With a dielectric-dependent hybrid + spin-orbit coupling, we obtain for KTaO3/Ca0.5Pb0.5SnO3 on SrSn0.25Ti0.75O3(001) (remark: this method failed a lab check: barrier for electrons) an electron barrier from the first layer into the second of 0.638 eV.
Calculations on Im-3m Mo(110) on I41/a NbO2(100) with r2SCAN+rVV10 yield a shortest distance across of 2.10 Å and an interface dipole of 0.959 eV.
With r2SCAN+rVV10, we obtain for gallium phosphide (110) [F-43m] deposited on SiGe(110) [F-43m] a work of separation of 2.57 J/m², a shortest distance across of 2.28 Å and an interface dipole of -0.138 eV.
Calculations on MgPd(110) [Pm-3m] deposited on scandium disilicate (110) [C2/m] with r2SCAN+rVV10 with HSE06 band edges (remark: this method failed a lab check: a barrier's change between two metals on one substrate) yield an electron barrier of 1.37 eV and a hole barrier of 5.01 eV.
With HSE06 + spin-orbit coupling, we obtain for an In0.25Al0.75As0.5P0.5/gallium arsenide heterostructure, strained to GaAs (001) an electron barrier from the first layer into the second of -0.105 eV, a hole barrier from the first layer into the second of -0.629 eV, a calculated first layer's gap of 2.04 eV and a calculated second layer's gap of 1.30 eV.
With r2SCAN+rVV10, we obtain for gallium(II) sulfide monolayer contacted by titanium carbide (100) a unrelaxed work of separation of 0.461 J/m², a spacing of 2.95 Å, a work function of the contact of 4.64 eV and a change of vacuum level on adding the sheet of -0.389 eV.
With r²SCAN, we obtain for strontium gallate (space group P2_1/c) a volume of 14.3 Å³/atom. Experimentally, it has a volume of 14.42 Å³/atom (diffraction).
With r2SCAN+rVV10, we obtain for tantalum diboride (10-11) [P6/mmm] deposited on boron oxide (01-11) [P3_121] a shortest distance across of 1.59 Å and an interface dipole of 0.229 eV.